With r²SCAN, we obtain for ScNbMn2Si2 (P-62m) a cell volume per atom of 15.3 Å3/atom.

Calculations on LuRu3C (Pm-3m) with r²SCAN yield a magnetic moment of 0.00 μ_B/atom.

When SiC (24-layer polytype, R3m) is measured, the volume is 10.37 Å³/atom (diffraction). Calculations on SiC (Cmc21) with r²SCAN yield a cell volume per atom of 10.7 Å3/atom.

Calculations on EuBeH4 (Cmcm) with PBE yield a magnetic moment of 1.16 μ_B/atom.

Calculations on K3Cu2O4 (Cmcm) with r²SCAN yield an E_form of -1.22 eV per atom.

Calculations on Li2FeO3 (Cc) with r2SCAN+U yield an energy relative to competing phases of 3 meV per atom.

Calculations on Fr2CoO3 (Cm) with r2SCAN+U yield a largest atom-resolved magnetic moment of 2.85 μ_B, a net magnetization of 0.00 T and an energy advantage of parallel spin alignment over the best alternative arrangement of -277 meV per magnetic atom.

Calculations on NiNbSe3 (P21/m) with r2SCAN+rVV10 yield an E_form of -0.72 eV per atom.

With r2SCAN+U, we obtain for FeRu(PO4)2 (C2/m) a largest atom-resolved magnetic moment of 3.43 μ_B, a net magnetization of 0.00 T and an energy advantage of parallel spin alignment over the best alternative arrangement of -6 meV per magnetic atom.

Calculations on LuInSe2 (R-3m) with HSE06 yield a theoretical bandgap of 1.01 eV.

With r²SCAN, we obtain for CuAuCdZn (P4/nmm) an E_form of -0.13 eV per atom.

Calculations on CoFe3Se4 (P-42m) with r²SCAN yield a theoretical bandgap of 0.15 eV.

With r²SCAN, we obtain for Mn6Sn2B (P-3m1) a largest atom-resolved magnetic moment of 3.14 μ_B, a net magnetization of 0.00 T, a modulus of the electron spin polarization P(E_F) of 0.0 % and an energy advantage of parallel spin alignment over the best alternative arrangement of -26 meV per magnetic atom.

With r²SCAN, we obtain for Cl2·H2O (P21) a magnetic moment of 0.00 μ_B/atom.

With r2SCAN+U, we obtain for Sr2CrWO6 (C2/m) an E_form of -2.79 eV per atom.

With r2SCAN+rVV10, we obtain for RbCuZrS3 (Cmmm) a ρ of 4.14 g/cm3, an energy relative to competing phases of 10 meV per atom and an atomisation energy per atom of 4.86 eV per atom.

With r2SCAN+D4, we obtain for HfNbI6 (P-62m) a theoretical bandgap of 0.00 eV.

With r²SCAN, we obtain for Sr2Ag2In (P4/mbm) (element: H) an average binding energy of inserted H of 0.24 eV.

With r²SCAN, we obtain for Cs4NiO2Br3 (P-1) a cell volume per atom of 37.3 Å3/atom.

As measured, Bi2O3 (P-421c) has a volume of 16.88 Å³/atom (diffraction). Calculations on Bi2O3 (P42/nmc) with PBE yield a cell volume per atom of 18.0 Å3/atom.

With r²SCAN, we obtain for TlRuO3 (R-3c) a magnetic moment of 0.00 μ_B/atom.

When NbSeBr3 (P2/c) is measured, the volume is 28.31 Å³/atom (293 K, diffraction). With r2SCAN+rVV10, we obtain for NbSeBr3 (C2/c) a cell volume per atom of 28.6 Å3/atom.

Calculations on CsMnSiO4 (R-3m) with r2SCAN+U (remark: the magnetic order is undecided) yield a magnetic moment of 0.57 μ_B/atom.

With r²SCAN, we obtain for Li2HfP2 (P-3m1) a ρ of 5.04 g/cm3, an atomisation energy per atom of 4.33 eV per atom and a density of states at the Fermi level of 0.02 per eV per atom.

With r²SCAN, we obtain for Ca4MgO5 (C2/m) a cell volume per atom of 12.9 Å3/atom.

Calculations on Ca2LuRuO6 (P21/c) with r²SCAN yield a maximal altermagnetic spin-splitting energy of 0.17 eV, a mean altermagnetic spin-splitting energy ⟨ΔE⟩ of 0.028 eV and an altermagnetic (AM) stabilisation energy ΔE = min(E_non-AM) − min(E_AM) of 0.0 meV per magnetic atom.

With r2SCAN+rVV10, we obtain for Cs4K2Ni2O7 (C2/m) a magnetic moment of 0.00 μ_B/atom.

Calculations on LiFe2O3 (P-1) with r2SCAN+U yield a splitting between majority- and minority-spin CBMs of 0.00 eV.

Calculations on LiNi2Si2 (Pbcm) with r²SCAN yield a magnetic moment of 0.00 μ_B/atom.

Calculations on Ni2In-type SrF2 with G0W0 with spin-orbit coupling yield a theoretical bandgap of 10.28 eV.

Measurements on Fe3Al (Fm-3m) find a formation enthalpy of -78 kJ/mol, or -0.202 eV/atom (assessed experimental data). With PBE, we obtain for Fe3Al (Fm-3m) an E_form of -0.19 eV per atom.

With PBEsol, we obtain for TiMo2C2 (Cmc21) an E_form of -0.52 eV per atom.